Ni-Ag-Cu-In compound Ni2AgCuIn2 (P3m1), -3% biaxial strain in the (11-20) plane by r2SCAN+rVV10 => theoretical VBM–CBM gap 0.00 eV
Sn2Pb3Se2Te3 (R3m), -2.4% uniaxial strain along [1-100], other dimensions held by MACE-MPA-0 (machine-learned potential) => frequency of the lowest Γ-point optical mode (negative values denote imaginary frequencies) 30.01 cm-1
FeVF6 (iron vanadium fluoride) (Fm-3m), on the lattice of FeNbF6 by PBEsol (remark: doubtful: the cells may be in different spin or electronic states, so their differences needn't come from the stated change) => near-Fermi-level density of states (DOS, window half-width ≈ 0.2 eV) 1.812 states/eV per atom, spin polarization near the Fermi level 13.62 %
YInO2S (P4mm) by LDA => heat of formation -2.47 eV atom⁻¹
ScPdAuZn (F-43m) by PBEsol => near-Fermi-level density of states (DOS, window half-width ≈ 0.2 eV) 0.464 states/eV per atom, Fermi-surface average of vF 7.020 10⁵ m/s, shear modulus (VRH average) 26.82 GPa, E_VRH 75.41 GPa, second-order elastic constant C11 146.9 GPa, second-order elastic constant C12 127.1 GPa
SrVZnF6 (strontium vanadium zinc fluoride) (P312) by LDA => maximum site-projected spin moment 2.523 Bohr magnetons
Zn2CdAl3Bi3Te3 (Cm) by PET-MAD-S 1.6+D3(BJ) (machine-learned potential) => shear modulus (VRH average) 21.20 GPa, E_VRH 54.87 GPa, highest Gamma-point phonon wavenumber of the calculated cell 305.1 cm-1, excess enthalpy over a mechanical mixture of R3m CdAlBiTe and R3m ZnAlBiTe -0.979 meV/atom, Poisson's ratio νH in the Hill approximation 0.294, longitudinal wave speed cL in a polycrystal 3.495 km/s
AlIn2GaO6 (aluminum indium gallium oxide) (P-6m2) by PBEsol (remark: doubtful) => hole conductivity effective mass (directional harmonic mean) 1.798 m_0
KSrIrH6 (potassium strontium iridium hydride) (F-43m) by PBEsol => static k value 8.1
Ba-Pt-Zn compound BaPtZn (P63/mmc), +2% uniaxial strain along [11-20], other dimensions held by PET-OMat-S (machine-learned potential) => frequency of the lowest Γ-point optical mode (negative values denote imaginary frequencies) 42.71 cm-1
NiRhF6 (nickel rhodium fluoride) (R-3), -2.4% biaxial strain in the (0001) plane by PBEsol (remark: without LO-TO splitting) => highest optical phonon frequency at Γ 563 cm-1
Ca-Cu-Bi compound Ca2CuBi (Immm) by PET-OMat-S (machine-learned potential) => highest Gamma-point phonon wavenumber of the calculated cell 176.3 cm-1
MgZn2Sb2 (magnesium zinc antimonide) (P-3m1) by r2SCAN => near-Fermi-level density of states (DOS, window half-width ≈ 0.2 eV) 0.114 states/eV per atom
Rb2H2Te (C2/c) by PET-OMat-S (machine-learned potential) => heat of formation -0.63 eV atom⁻¹
Sr2Ag2AsPO8 (Amm2) by WC => hole conductivity effective mass (directional harmonic mean) 1.637 m_0, excess enthalpy over a mechanical mixture of Cmcm SrAgAsO4 and Cmcm SrAgPO4 5.251 meV/atom
Ag2TiSeTe2 (Cmc21) by HSE06 => heat of formation -0.49 eV atom⁻¹
Ba2Bi2O2S3 (C2/m), -2.25% biaxial strain in the (100) plane, other dimensions held by r2SCAN (remark: without LO-TO splitting) => highest optical phonon frequency at Γ 575 cm-1
Li2ZnGeTe2Se2 (P1) by PBEsol => static k value 10.2
wurtzite GaAs (P63mc), +1.5% biaxial strain in the (11-20) plane by GFN1-xTB (tight binding) => V/N 24.6 Å3/atom; vs expt.: unstrained GaAs (F-43m): volume = 22.59 Å³/atom (diffraction)
Y-Rh-Zn compound Y3RhZn2 (P4/mmm) by HSE06 => frequency of the lowest Γ-point optical mode (negative values denote imaginary frequencies) 64.44 cm-1
calcium disulfide (CaS2) (C2/c) by LDA => V/N 20.6 Å3/atom
Ba2HfZrO6 (barium hafnium zirconium oxide) (P4/mmm), -1.6% biaxial strain in the (001) plane by PBEsol => theoretical VBM–CBM gap 3.34 eV
Ca2MgTe3 (P-3m1) by PBEsol => bulk modulus B 43 GPa
zinc-blende boron phosphide (F-43m), +1% uniaxial strain along [110] by LDA => E_strained − E_unstrained 1.344 meV/atom, uniaxial stress (+ tensile, − compressive) 3.704 GPa